delafossite CuInO2 in R-3m, -2% biaxial strain in the (0001) plane | revPBE | average volume per atom 14.4 Å3/atom; vs measured: unstrained CuInO2 (R-3m): volume = 13.60 Å³/atom (diffraction)
SeTiO4 in Cmmm | DFT-PBEsol | directional harmonic mean hole mass ⟨1/m<sub>h</sub>*⟩⁻¹ 1.634 mₑ
marcasite-type RuSb<sub>2</sub>, -2% biaxial strain in the (001) plane | rev-vdW-DF2 (remark: without LO-TO splitting) | maximum zone-center phonon frequency (no LO-TO splitting) 253 cm⁻¹
Al5 As2 In3 P2 Sb4 in Cm | DFT-PBEsol | theoretical direct band gap 0.455 eV
GaNbO4 in Pmc21 | DFT-PBEsol | lattice parameter a 3.513 Å | b 9.700 Å | lattice constant c 5.643 Å | crystal density 3.915 g/cm³ | mean NN distance 1.832 Å | minimum first-shell distance around O 1.765 Å
S3 Sn1 Te1 Ti1 in P3m1, +1% biaxial strain in the (0001) plane, other dimensions held | LAK (remark: doubtful) | density of states within about 0.2 eV of the Fermi energy 0.127 states/eV per atom
Al2 N1 P1 in R3m | DFT-PBEsol (remark: without LO-TO splitting) | maximum zone-center phonon frequency (no LO-TO splitting) 640 cm⁻¹
Ga3 Hf3 Ti2 in P6<sub>3</sub>/mcm | PET-OMAD-S (machine-learned potential) | average volume per atom 17.7 Å3/atom
Ge1 Se1, sheet, -0.8% biaxial strain in its plane | MS2 | IP 4.34 eV
C4 Ge4 Si7 Sn1 in P3m1, -0.8% biaxial strain in the (0001) plane | DFT-PBEsol | lattice parameter a 3.501 Å | lattice constant c 23.82 Å | crystal density 4.293 g/cm³ | mean NN distance 2.064 Å | minimum first-shell distance around Ge 2.270 Å | longest Ge bond length in the first coordination shell 2.387 Å
BaSrCaMgSn2O8 in P3m1 | rigid-ion Morse (force field) | lowest zone-center optical phonon frequency (negative if imaginary) -174.6 cm⁻¹
Se4 Ti1 Zr1 in P2/m, +1.5% biaxial strain in the (100) plane | DFT (LDA) (remark: doubtful) | density of states within about 0.2 eV of the Fermi energy 0.211 states/eV per atom
Ga1 In1 O3 in R3c | DFT-PBE (remark: without LO-TO splitting) | maximum zone-center phonon frequency (no LO-TO splitting) 607 cm⁻¹
delta-MoN in P6<sub>3</sub>mc, -2.4% biaxial strain in the (0001) plane | DFT-PBE | lattice strain Δd/d<sub>0</sub> of the (0001) planes 1.499 %
WGe2 in I4/mmm, +1% biaxial strain in the (100) plane | DFT-r2SCAN | lowest zone-center optical phonon frequency (negative if imaginary) 164.4 cm⁻¹
Ga1 In2 P3 in P3m1 | DFT-PBE | shear modulus (VRH average) 35.34 GPa | Hill Young's modulus E<sub>H</sub> 89.38 GPa | c<sub>11</sub> 114.8 GPa | c<sub>12</sub> 38.71 GPa | c<sub>13</sub> 33.36 GPa
PdNi3Ge2Si2 in Pm | DFT-PBE | density of states within about 0.2 eV of the Fermi energy 0.295 states/eV per atom
Al1 B1 N2 in R3m, +2% biaxial strain in the (0001) plane | DFT (LDA) | lowest zone-center optical phonon frequency (negative if imaginary) 312.1 cm⁻¹
Al4TeSe2S in P3m1, -0.75% biaxial strain in the (0001) plane | PBE+D3(BJ) | lattice strain Δd/d<sub>0</sub> of the (0001) planes 0.418 %
GaBiO4 in P3121 | DFT-PBE | crystal density 5.603 g/cm³ | mean NN distance 1.892 Å | lattice parameter a 5.297 Å | lattice constant c 12.54 Å | average Bi-site bond length (4 nearest neighbors) 2.032 Å
As4 Ba1 Pd4 Sr1 in C2/m | DFT-r2SCAN (remark: doubtful: it includes the strain energy of another functional's geometry) | enthalpy of formation -0.84 eV per atom
Ga1 N2 Sc1 in P-4m2 | DFT-PBE | average volume per atom 13.4 Å3/atom
Nb1 O5 Ta1 in Pm, +2% uniaxial strain along [001] | PET-OMat-S (machine-learned potential) | E(ε) − E(0) 0.363 meV atom⁻¹ | uniaxial stress σ (positive in tension) 1.044 GPa
Hg1 Se1 Sn1 Te1 in P4/mmm, on the lattice of PbSnSeTe | vdW-DF-cx | density of states within about 0.2 eV of the Fermi energy 0.315 states/eV per atom | average v<sub>F</sub> 6.008 10⁵ m/s
δ′-Ti<sub>2</sub>N, -1.6% biaxial strain in the (001) plane | PET-MAD-S 1.6 (machine-learned potential) | average volume per atom 12.3 Å3/atom; vs measured: unstrained Ti2N (I41/amd): volume = 12.58 Å³/atom (diffraction)
Bi1 Mn1 in P6<sub>3</sub>/mmc | PET-OMat-S (machine-learned potential) | average volume per atom 23.2 Å3/atom
galena (PbS), started as R3m | r2SCAN+rVV10 | Poisson's ratio (Voigt–Reuss–Hill average) 0.269 | speed of sound (longitudinal, polycrystalline) 3.721 km s⁻¹ | transverse sound velocity v<sub>t</sub> of the polycrystalline aggregate 2.090 km s⁻¹ | Debye temperature Θ<sub>D</sub> from the average sound velocity 233.1 K; vs measured: Poisson's ratio = 0.27 (295 K, Voigt-Reuss-Hill average of measured elastic constants), longitudinal speed of sound = 3.75 km/s (298 K), transverse speed of sound = 1840 m/s (cubic, 298 K), Debye temperature = 225 K (NaCl type, calorimetric)
Sn in Fm-3m | DFT-PBEsol | density of states within about 0.2 eV of the Fermi energy 0.534 states/eV per atom | average v<sub>F</sub> 14.81 10⁵ m/s | E − E(P63/mmc) -15.15 meV atom⁻¹
Cd1 Hg1 S4 Zn2 in P1, P1 order with 54% unlike pairs | Stillinger-Weber (force field) | average volume per atom 22.3 Å3/atom
Bi1 K1 O4 Ti1 in P4/nmm | MACE-MPA-0 (machine-learned potential) | average volume per atom 14.5 Å3/atom
Fe1 Mn1 Ni1 Pd1 in Cmmm, at 1.5 GPa | DFT-r2SCAN | net spin moment 1.60 μB/atom
Cu2GaAlO4 in P-3m1, +2% biaxial strain in the (0001) plane | GW (G₀W₀@PBE) | theoretical electronic band gap 2.32 eV; vs measured: unstrained CuAl0.5Ga0.5O2 (alloy, R-3m): band gap = 2.84 eV (optical absorption)